ordered Sn₀.₂Si₀.₈C (space group I4̄, #82) / MS2 (remark: doubtful) / electron effective mass m*: 0.30 m_0
ZrSiC₂ (space group P6₃mc, #186), +2.4% biaxial strain in the (0001) plane / PBE / electron effective mass m*: 0.53 m_0
ordered KCd₀.₅Zn₀.₅P (space group P6̄m2, #187), on the lattice of K2CdZnAs2 / r2SCAN0 / calculated E_g (direct): 1.643 eV
In₆P₂As₃Sb (space group P3m1, #156) / r2SCAN / ΔH_f: -0.12 eV per atom
ordered MoS₁.₅Se₀.₅ (space group P3̄m1, #164), +3% biaxial strain in the (0001) plane / GFN1-xTB (tight binding) (remark: doubtful: it relaxed to a cell whose proportions differ from the given one's by over 8%) / cell volume per atom: 19.5 A^3/atom
Mo₂TiS₃Se₃, 2D sheet / LDA (VWN) / electronic DOS in a window of about ±0.2 eV centered on the Fermi energy: 0.437 states/eV per atom
zinc(II) selenide (space group P4/nmm, #129), +3% biaxial strain in the (001) plane, other dimensions held / PBE+D3(BJ) / lowest Γ-point phonon frequency excluding acoustic modes (imaginary reported as negative): 72.84 1/cm
fluorite-type stannic oxide / LDA (VWN) (remark: doubtful: the gap is so narrow that the bands may be crossed or inverted) / calculated bandgap energy: 0.04 eV; vs experiment: SnO2 (P42/mnm): band gap 3.47 eV (298 K)
Cu₄TiS₄ (space group I4̄2m, #121), at 5 GPa / LDA / calculated bandgap energy: 1.41 eV
AuGa (space group P3m1, #156) / LDA / electronic DOS in a window of about ±0.4 eV centered on the Fermi energy: 0.320 states/eV per atom
GdAgS2 (space group R3m), -3.6% biaxial strain in the (0001) plane, other dimensions held / MACE-MPA-0 (machine-learned potential) / ΔE vs. the undeformed cell: 27.71 meV per atom / average in-plane stress (tensile positive): -5.008 GPa
magnesium metal (space group Fm3̄m, #225) / MEAM (force field) / G_H: 18.29 GPa / isotropic Young's modulus in the Voigt–Reuss–Hill (VRH) scheme: 47.06 GPa / energy relative to the R3̄m phase: 5.48 meV per atom / Poisson's ratio (Voigt–Reuss–Hill average): 0.287 / polycrystalline longitudinal elastic wave velocity v_l: 5.928 km/s / v_t (polycrystal): 3.242 km/s; vs experiment: Mg (P63/mmc): Poisson's ratio 0.291 (293 K, isotropic aggregate), longitudinal speed of sound 5.77 km/s (polycrystal, 295 K), transverse speed of sound 3.15 km/s; Mg (hcp, P63/mmc): shear modulus 17.3 GPa (polycrystal), Young's modulus 44 GPa (293 K)
B2 ruthenium aluminide (space group Pm3̄m, #221) / PBEsol / cell volume per atom: 13.2 A^3/atom; vs experiment: volume 13.39 Å³/atom (diffraction)
ordered Al₀.₅Ga₀.₅N (space group P3m1, #156) / MS2 / calculated bandgap energy: 3.08 eV
ordered Ta₀.₂Nb₀.₈N (space group C2/m, #12) / MACE-MPA-0 (machine-learned potential) / ΔH_f: -0.95 eV per atom
zirconium(IV) sulfide, 2D sheet, +1.5% uniaxial strain along a shortest lattice vector / WC (remark: without LO-TO splitting) / highest Γ-point phonon frequency: 340 1/cm
ordered PbZr₀.₅Ti₀.₅O₃ (space group Pmm2, #25) / LDA / calculated bandgap energy: 2.19 eV
ordered AlSe₀.₅S₀.₅ (space group P3m1, #156), -0.8% biaxial strain in the (0001) plane / LDA / ΔE vs. the undeformed cell: 1.372 meV per atom / average in-plane stress (tensile positive): -1.075 GPa
Ta3Mn3Sb2 (space group Pmm2), +2.4% biaxial strain in the (010) plane / rev-vdW-DF2 / electronic DOS in a window of about ±0.2 eV centered on the Fermi energy: 0.702 states/eV per atom / near-E_F spin polarization: 27.46 % / largest local magnetic moment (spin contribution): 2.426 μ_B
PbZrCl₆ (space group Pmma, #51) / optB88-vdW / ΔH_f: -1.56 eV per atom
lithium scandate (space group P3m1, #156), on the lattice of LiAlO2 / GW (G₀W₀@PBE) / calculated E_g (direct): 5.625 eV
YInAlN₃ (space group P3m1, #156), -2% biaxial strain in the (0001) plane / r2SCAN / hole effective mass (harmonic mean over directions): 0.693 m_0
lithium tellurate (space group Cmcm, #63) / PBE (remark: doubtful) / hole effective mass (harmonic mean over directions): 2.263 m_0
Co2PtNiGe8 (space group C2/m) / PBEsol / ΔH_f: -0.26 eV per atom
WMoSe4 (space group P-6m2) / GFN1-xTB (tight binding) / lowest Γ-point phonon frequency excluding acoustic modes (imaginary reported as negative): 20.21 1/cm
Hg2STe (space group P3m1) / r2SCAN / cell volume per atom: 30.8 A^3/atom
PbHgTe₂ (space group P4/mmm, #123), on the lattice of CdHgTe2 / MACE-MPA-0 (machine-learned potential) / G_H: 16.95 GPa / isotropic Young's modulus in the Voigt–Reuss–Hill (VRH) scheme: 46.52 GPa / stiffness matrix element C11: 85.68 GPa / stiffness matrix element C12: 67.09 GPa / stiffness matrix element C13: 33.54 GPa / stiffness matrix element C33: 106.3 GPa
ZnAl2O4 spinel (space group Fd-3m) / CHGNet 0.3.0 (machine-learned potential) / G_H: 68.64 GPa / isotropic Young's modulus in the Voigt–Reuss–Hill (VRH) scheme: 183.1 GPa / stiffness matrix element C11: 239.5 GPa / stiffness matrix element C12: 155.5 GPa / stiffness matrix element C44: 95.39 GPa / Poisson's ratio (Voigt–Reuss–Hill average): 0.334; vs experiment: shear modulus 95.1 GPa (gahnite, Voigt-Reuss-Hill average, Brillouin scattering), Young's modulus 282 GPa (polycrystal), C11 295 GPa (spinel, single crystal, 298 K, Brillouin scattering), C12 163 GPa (spinel, single crystal, 298 K, Brillouin scattering), C44 139 GPa (spinel, single crystal, 298 K, Brillouin scattering)
ordered SrHf₀.₅Ti₀.₅O₃ (space group Pmm2, #25) / PBEsol / ΔH_f: -3.36 eV per atom
ZrTa5C6 (space group P-3m1), +1% uniaxial strain along [11-20] / r2SCAN / electronic DOS in a window of about ±0.4 eV centered on the Fermi energy: 0.286 states/eV per atom / ΔE vs. the undeformed cell: 1.836 meV per atom / uniaxial stress σ (positive in tension): 4.996 GPa
Hf5SnN6 (space group C2/m), -1.2% biaxial strain in the (010) plane / vdW-DF-cx / electronic DOS in a window of about ±0.4 eV centered on the Fermi energy: 0.284 states/eV per atom
ordered CdS₀.₆Se₀.₄ (space group R3m, #160) / PET-OMat-S (machine-learned potential) / cell volume per atom: 27.6 A^3/atom